We ran r²SCAN on YPtAg (Cmcm) and found that its atomic volume is 20.4 A^3/atom. We ran PBEsol on wurtzite CdS (uniaxially strained by +1% along [0001]) and found that its atomic volume is 24.8 A^3/atom. Measurements on unstrained CdS (P63mc) find a volume of 25.12 Å³/atom (diffraction). When CuSrSeF (#129) is calculated with PET-OMAD-S (machine-learned potential), the bulk modulus K is 64 GPa. We ran LAK on Ga2ZnCoLa (#119) and found that its D(E) averaged from about 0.2 eV below to about 0.2 eV above EF is 0.451 states/eV per atom, its spin polarisation near the Fermi level is -5.76 % and its largest atomic spin magnetic moment is 1.882 μ_B. When Zn2AuSrGe (#107) is calculated with PBEsol, the atomic volume is 20.0 A^3/atom. When Pt2Mg2Sr2Si3Ge (#5) is calculated with r²SCAN (remark: doubtful), the D(E) averaged from about 0.2 eV below to about 0.2 eV above EF is 0.355 states/eV per atom. We ran DD-RSH-CAM on IrCsO2 (#166) and found that its calculated lowest direct bandgap is 4.094 eV. We ran LDA on TeCl3 (#8) (pressure: 6 GPa) and found that its atomic volume is 22.4 A^3/atom. We ran PBEsol on VPdGa2 (P4/mmm) and found that its softest optical mode frequency at q = 0 (negative if unstable) is 98.24 1/cm. When TbSF (#129) is calculated with PBEsol+U, the largest atomic spin magnetic moment is 5.939 μ_B. When VP4 (#15) (biaxial ε∥ = -1.6%, (100) plane) is calculated with r²SCAN, the D(E) averaged from about 0.2 eV below to about 0.2 eV above EF is 0.431 states/eV per atom, the total energy per atom referenced to zero strain is 6.177 meV atom⁻¹ and the mean biaxial stress (tension positive) is -4.116 GPa. When Li2NaInCl6 (R3) is calculated with r²SCAN, the softest optical mode frequency at q = 0 (negative if unstable) is 88.67 1/cm. We ran PBEsol on GaIn2As3 (#119) and found that its softest optical mode frequency at q = 0 (negative if unstable) is 48.42 1/cm, its direction-averaged lattice contribution to the thermal conductivity at 300 K is 14.76 W m⁻¹ K⁻¹, its lattice thermal conductivity κ⊥ (normal to c) at 300 K is 15.69 W m⁻¹ K⁻¹, its lattice thermal conductivity κL along c at 300 K is 12.90 W m⁻¹ K⁻¹ and its direction-averaged lattice contribution to the thermal conductivity at 300 K with every element isotopically pure is 14.81 W m⁻¹ K⁻¹. When InAlSb2 (C222) is calculated with r²SCAN, the atomic volume is 25.6 A^3/atom. When Fe2Ni (Fd-3m) is calculated with PBEsol, the density ρ is 8.458 g/cc, the mean nearest-neighbour distance is 2.409 Å, the unit cell dimension a is 6.444 Å and the average nearest-neighbor distance at the 16-coordinate Ni site is 2.701 Å. When Cd4GeS5 (#139) is calculated with HSE06, the formation energy is -0.54 eV/atom.